Computed values

Crystal & Symmetry & Case & Method & Energy of formation [eV per atom] & lab value \\
\hline
CaThSe₃ & R3̄ & - & rev-vdW-DF2 & -1.80 & - \\
ThTeO₄ & P2/c & - & r²SCANh & -2.43 & - \\
U₂O₃Cl₄ & C2/m & - & r²SCAN+rVV10 & -2.71 & - \\
NaPd₂H₂ & R3̄m & - & r2SCAN & -0.20 & - \\
TlLu(CO₃)₂ & P2₁/m & - & PBE0 & -1.98 & - \\
YNbB₄ & Cmmm & - & PBE & -0.62 & - \\
Rb₂CuScF₆ & I4/mmm & no spin & r²SCAN+U & -3.17 & - \\
SbPO3F2 & P1 & - & r²SCAN+D4 & -2.30 & - \\
MnVReO7 & R3 & - & r2SCAN & -2.05 & - \\
Ba₂Mn₂AsP₃ & Imm2 & - & r2SCAN & -0.97 & - \\
BiThTe & P4/nmm & - & r2SCAN & -1.07 & - \\
PbBeO3 & R-3c & - & r2SCAN & -1.67 & - \\
KBr·2H₂O & I4̄2d & - & r2SCAN & -1.25 & - \\
Y₆RhTe₂ & P6̄2m & - & PBE & -0.84 & - \\
LiIr3 & P63/mmc & - & r2SCAN & 0.03 & - \\
HfCo₃BeB & P6/mmm & - & r2SCAN & -0.38 & - \\
Ta₅Ga₃ & I4/mcm & - & r2SCAN & -0.33 & formation enthalpy -226.4 kJ/mol (powder, direct synthesis calorimetry at 1373 K) \\
NaCuPd₂O₆ & Cmmm & - & r2SCAN & -0.72 & - \\
PbSbO₂Cl & Cmcm & - & r²SCAN+U & -1.51 & - \\
CsTcO(OH)F₂ & Pnma & - & HSE06 & -2.02 & - \\
V₄C₃ & R3̄m & - & PBE & -0.49 & - \\
Bi₂IBr & C2/m & - & r²SCAN+rVV10 & -0.43 & - \\
Ca₂ZnMoO₆ & R3 & - & r2SCAN & -2.53 & - \\
MnFe₂Ir₃ & P3̄m1 & - & r2SCAN & -0.25 & - \\